Calculated properties

According to r2SCAN+D3(BJ), BBr3 in P63/m (pressurized to 4 GPa) has an average volume per atom of 24.0 Å³/atom. Experiment gives BBr3 (P63/m) at ambient pressure a volume of 30.65 Å³/atom (diffraction). According to PET-OMat-S (machine-learned potential), NiCuAl in Cmcm has an average volume per atom of 12.0 Å³/atom. According to PBEsol, Ga3BN3As in P3m1 has an average volume per atom of 12.0 Å³/atom. At the PET-OMAD-S (machine-learned potential) level, Ga2S2Te in I41md (under uniaxial strain of +1.5% in the [100] direction) shows an average volume per atom of 25.3 Å³/atom. At the HSE06+D3 level, beta-GaSe in P63/mmc (+2% biaxial strain parallel to (10-10)) shows an average volume per atom of 26.0 Å³/atom. In the lab, unstrained GaSe (P63/mmc) shows a volume of 24.24 Å³/atom (diffraction). According to GFN1-xTB (tight binding), TiSi3C4 in Amm2 (under uniaxial strain of +2.25% in the [010] direction) has an average volume per atom of 11.4 Å³/atom. According to CHGNet 0.3.0+D3(BJ) (machine-learned potential), GaAl3N4 in R3m (-2% biaxial strain parallel to (0001)) has an average volume per atom of 10.4 Å³/atom. At the PET-OMAD-S (machine-learned potential) level, TaMoW2 in Fm-3m shows an average volume per atom of 16.0 Å³/atom. At the PET-MAD-S 1.6 (machine-learned potential) level, NbPtZn in P-6m2 shows an average volume per atom of 15.5 Å³/atom. According to LDA, Sc2BaSnO6 in R3 has an average volume per atom of 13.0 Å³/atom. At the r2SCAN-L level, InAl3P3Sb in Pmm2 (-3% biaxial strain parallel to (001)) shows an average volume per atom of 22.9 Å³/atom. At the PET-OMat-S (machine-learned potential) level, Mo3WN4 in P-6m2 (under uniaxial strain of -1.6% in the [11-20] direction) shows an average volume per atom of 10.1 Å³/atom.